First-principles data

tetragonal CsPb₂Br₅, using the r2SCAN-rVV10 relaxed structure
functional: HSE
calculated smallest direct band-gap energy Eg,dir: 4.11 eV

cubic perovskite cesium tin chloride, using the r2SCAN-rVV10 relaxed structure
functional: r²SCANh
calculated smallest direct band-gap energy Eg,dir: 1.18 eV
lab value: band gap 2.83 eV (cubic perovskite, powder, 300 K, UV-visible diffuse reflectance)

Cs3Sb2Br9 [P-3m1], on the r2SCAN+rVV10 structure
functional: mBJ
calculated smallest direct band-gap energy Eg,dir: 2.33 eV
lab value: optical gap 2.3 eV (powder)

scandium aluminate perovskite
functional: HSE06+D3
calculated smallest direct band-gap energy Eg,dir: 6.86 eV